Simulation summary

With r2SCAN, we obtain for rhombohedral InCu$_{21}$Rh$_{6}$RuMg$_{13}$ [R3] a volume of 14.5 Å³/atom.

Calculations on monoclinic H$_{4}$TeO$_{5}$ [C2/c] with HSE06 yield a volume of 9.7 Å³/atom.

With r2SCAN, we obtain for tetragonal GaLi$_{8}$ [I4/mmm] a volume of 18.5 Å³/atom.

Calculations on Tl4Sr8GaNb10ReO40 [P4/m] with r2SCAN yield a volume of 14.5 Å³/atom.

With r²SCAN+rVV10, we obtain for tetragonal SnHgCs$_{2}$Se$_{4}$ [P4$_{2}$/mcm] a volume of 32.6 Å³/atom.

With r2SCAN, we obtain for tetragonal WTaNiO$_{6}$ [P4$_{2}$nm] a volume of 11.0 Å³/atom.

With r2SCAN, we obtain for tetragonal Al$_{3}$Zn$_{2}$Ir$_{4}$ [I4/mmm] a volume of 13.4 Å³/atom.

Calculations on monoclinic AlCuCa$_{2}$As$_{2}$Se [P2/m] with r2SCAN yield a volume of 21.7 Å³/atom.

With r²SCAN+rVV10, we obtain for cubic RuBa$_{6}$Po$_{2}$ [Fm$\bar{3}$m] a volume of 40.5 Å³/atom.

With r2SCAN, we obtain for orthorhombic AuAc [Cmcm] a volume of 30.6 Å³/atom.

With r2SCAN, we obtain for Ba2LaCu2TaO9 [P4/mmm] a volume of 12.6 Å³/atom.

With r2SCAN, we obtain for orthorhombic ZrSc$_{2}$O [Cmmm] a volume of 17.6 Å³/atom.

With r2SCAN, we obtain for orthorhombic CoSbS$_{3}$ [Pnma] a volume of 18.9 Å³/atom.

With HSE06+D3, we obtain for skippenite (Bi$_{2}$TeSe$_{2}$) [R$\bar{3}$m] a volume of 28.9 Å³/atom. When it is measured, the volume is 29.43 Å³/atom (diffraction).

With r2SCAN, we obtain for hexagonal Nd$_{3}$NaSiS$_{7}$ [P6$_{3}$] a volume of 22.0 Å³/atom.

Calculations on orthorhombic MoTiN$_{2}$ [Pnma] with PBEsol yield a volume of 9.5 Å³/atom.

With r2SCAN, we obtain for orthorhombic Co$_{18}$Fe$_{6}$Na$_{3}$SiP$_{14}$ [Cmm2] a volume of 12.2 Å³/atom.

With HSE06, we obtain for triclinic Li$_{4}$TeO$_{5}$ [P$\bar{1}$] a volume of 9.1 Å³/atom. Experimentally, it has a volume of 9.12 Å³/atom (diffraction).

Calculations on orthorhombic Ac$_{2}$Te$_{3}$ [Fddd] (nonmagnetic calculation) with r²SCAN+rVV10 yield a volume of 45.5 Å³/atom.

Calculations on zinc-blende MgTe with HSEsol yield a volume of 33.2 Å³/atom. When MgTe (P63mc) is measured, the volume is 33.00 Å³/atom (diffraction).

With r²SCANh, we obtain for rhombohedral Ta$_{7}$PdBaK$_{7}$O$_{24}$ [R3m] a volume of 12.6 Å³/atom.

With r2SCAN, we obtain for hexagonal Ti$_{3}$Si$_{2}$B$_{2}$ [P$\bar{6}$m2] a volume of 12.4 Å³/atom.

Calculations on gold bismuth telluride (AuBi4Te2) [R3m] with r²SCAN+D4 yield a volume of 31.0 Å³/atom.

With HSE06, we obtain for orthorhombic Be$_{2}$ZnS$_{3}$ [Fdd2] a volume of 16.0 Å³/atom.

With r2SCAN, we obtain for monoclinic Au$_{5}$Ag$_{6}$Pt$_{19}$B$_{4}$ [Pm] a volume of 15.1 Å³/atom.

With r2SCAN, we obtain for tetragonal Y$_{5}$SiS$_{4}$ [I4/m] a volume of 22.0 Å³/atom.

Calculations on orthorhombic SiSe [Pnma] (nonmagnetic calculation) with r2SCAN yield a volume of 23.1 Å³/atom.

Calculations on Mg7GeSe2S6 [Fm-3m] with r²SCAN+rVV10 yield a volume of 18.5 Å³/atom.

Calculations on tetragonal TiThLaCsO$_{6}$ [P4/nmm] with r2SCAN yield a volume of 16.0 Å³/atom.

Calculations on cubic In$_{3}$BiTe$_{4}$ [Pm$\bar{3}$m] with r²SCAN+rVV10 yield a volume of 31.0 Å³/atom.

Calculations on hexagonal Cd$_{2}$HgF$_{6}$ [P$\bar{6}$] with r²SCAN+rVV10 yield a volume of 11.9 Å³/atom.

Calculations on cubic AlLi$_{5}$H$_{2}$F$_{6}$ [P4$_{3}$32] with PBE0 yield a volume of 9.6 Å³/atom.